Computed values

GeSbSe3 (space group R-3), -0.5% uniaxial strain along [1-100] by HSE06+D3(BJ) → calculated Eg 0.4 eV
Cd₂Hg₂ZnS₅ (space group R3m), ε_biax = -0.75% in the (0001) plane by HSE06 → calculated lowest direct bandgap 1.161 eV, ΔE vs. the undeformed cell 0.891 meV per atom, average of the two in-plane principal stresses (tension taken as positive) -0.776 GPa
NaZnAsO₄ (space group I-4), -1% strain applied along the [100] axis by LDA → ΔE vs. the undeformed cell 0.173 meV per atom, σ (uniaxial, tension positive) -0.375 GPa
h-TiAl₂, ε_biax = -3% in the (100) plane by MS-B86bl → cell volume per atom 15 A^3/atom; vs experimental value: unstrained TiAl2 (Cmmm): volume = 16.09 Å³/atom (diffraction)
RbNaZrF6 (space group P312) by r²SCAN (remark: doubtful) → hole conductivity effective mass (directional harmonic mean) 5.299 m₀
Zn₄GeSe₅ (space group I4) by PET-OMAD-S (machine-learned potential) → cell volume per atom 20 A^3/atom
Cu₄Zn₂Si₂Se₅S₃ (space group P1), under +4.5% shear between [001] and [100] by r²SCAN → ΔE vs. the undeformed cell 3.625 meV per atom, shear stress component 1.296 GPa
LaNiAl4Ge2 (space group R-3m), +1% biaxial strain in the (0001) plane by HSE06 → DOS near EF (about ±0.2 eV) 0.176 states/eV per atom, ΔE vs. the undeformed cell 2.442 meV per atom, average of the two in-plane principal stresses (tension taken as positive) 1.929 GPa
WC-type NbN by PBEsol → enthalpy of formation -1.3 eV atom⁻¹; vs experimental value: NbN (hexagonal): formation enthalpy = -56.8 kcal/mol
Cu₅In (space group P-62m) by r²SCAN → enthalpy of formation 0.0 eV atom⁻¹
delafossite AgInO₂ (space group R-3m), +2% strain applied along the [11-20] axis by r²SCAN (remark: without LO-TO splitting) → ω_max(Γ) 606 cm⁻¹; vs experimental value: unstrained AgInO2 (3-layer polytype, R-3m): highest zone-centre phonon = 614 cm⁻¹ (powder, Raman)
Cu₂HgSnSe₂STe (space group Cm) by PET-MAD-S 1.6 (machine-learned potential) → cell volume per atom 25 A^3/atom
LiCuHgSnS₄ (space group I-4) by r²SCAN → enthalpy of formation -0.6 eV atom⁻¹
A15 Fe by PBEsol → DOS near EF (about ±0.2 eV) 1.212 states/eV per atom, spin polarisation of the electronic states near the Fermi level 55.96 %, highest spin moment of any atom 2.131 Bohr magnetons; vs experimental value: Fe (fcc, Fm-3m): ordered moment = 0.7 μB (for Fe, metastable fcc phase)
ThCr2Si2-type GdIr₂Si₂, ε_biax = -2% in the (001) plane by PBEsol → magnetization M 0.0 μB per atom
TiNbN (space group P4/nmm) by PET-OMat-S (machine-learned potential) → arithmetic mean of the Voigt and Reuss shear moduli 100.1 GPa, isotropic Young's modulus in the Voigt–Reuss–Hill (VRH) scheme 259.8 GPa, elastic stiffness coefficient c11 361.3 GPa, elastic stiffness coefficient c12 126.6 GPa, elastic stiffness coefficient c13 151.1 GPa, elastic stiffness coefficient c33 347.0 GPa
Mg₂VI₆ (space group P-31m) by vdW-DF2 → cell volume per atom 37 A^3/atom
Ba₂HgP₂ (space group I4/mmm) by PBEsol+D3 (remark: without LO-TO splitting) → ω_max(Γ) 340 cm⁻¹
SrAlGaTe4 (space group I222) by HSE06 → calculated Eg 1.6 eV
MgHg4S4Se (space group R3m), +1.6% biaxial strain in the (0001) plane by HSE06 → calculated Eg 0.7 eV
LiOsF₆ (space group P312) by PBEsol (remark: doubtful: two programs disagree under PBEsol) → highest spin moment of any atom 1.586 Bohr magnetons
Rb₂CdO₂ (space group I4/mmm) by HSE06 → unit cell dimension a 4.160 Å, lattice parameter c 14.52 Å, ρ 4.168 g/cm3, average nearest-neighbour interatomic distance 2.306 Å
Rb₄Au₄Se₂TeS (space group Imm2) by PBEsol → hole conductivity effective mass (directional harmonic mean) 0.704 m₀, frequency of the highest optical mode at Γ in the computed cell 330.4 cm⁻¹, E_mix (ref. Rb₂Au₂SeTe and Rb₂Au₂SeS, both Amm2) 1.029 meV per atom
ilmenite NiTiO3 (space group R-3) by r²SCAN+rVV10 (remark: not the ground state) → cell volume per atom 10 A^3/atom; vs experimental value: volume = 10.11 Å³/atom (diffraction)